Computed values

## corundum-type Mg4Ta2O9
AM05 results
volume: 10.8 Å³/atom
experiment: volume 10.82 Å³/atom (diffraction)

## alpha-Bi2O3 in P21/c
HSE06 results
volume: 17.1 Å³/atom
experiment: volume 16.47 Å³/atom (diffraction)

## orthorhombic SiP in Cmc2_1
rVV10 results
volume: 21.1 Å³/atom
experiment: volume 20.64 Å³/atom (293 K, diffraction)

## FeB-type YNi in Pnma
r²SCAN+D4 results
volume: 19.9 Å³/atom
experiment: volume 20.34 Å³/atom (diffraction)

## D03 Fe3Ga
PBE0 results
volume: 12.9 Å³/atom
experiment: Fe3Ga (Pm-3m): volume 12.45 Å³/atom (diffraction)

## kesterite Cu2ZnSnS4
r²SCANh results
volume: 19.8 Å³/atom
experiment: volume 20.02 Å³/atom (293 K, diffraction)

## rock-salt ThS
PET-OMat (a learned potential that was trained on PBE), at its own relaxed structure and not DFT's results
volume: 23.4 Å³/atom
experiment: volume 22.80 Å³/atom (diffraction)

## ZrPd in Cmcm
HSEsol results
volume: 18.4 Å³/atom

## calcite-type ZnCO3
PBE0 results
volume: 9.4 Å³/atom
experiment: volume 9.39 Å³/atom (diffraction)

## Ca3Al2Si3O12 in Ia-3d
B3LYP results
volume: 10.6 Å³/atom
experiment: volume 10.37 Å³/atom (100 K, diffraction)

## Pb3Bi(PO4)3 in Cc
AM05 results
volume: 15.1 Å³/atom

## WOCl4 in I4
PBE+U results
volume: 31.3 Å³/atom
experiment: volume 23.94 Å³/atom (diffraction)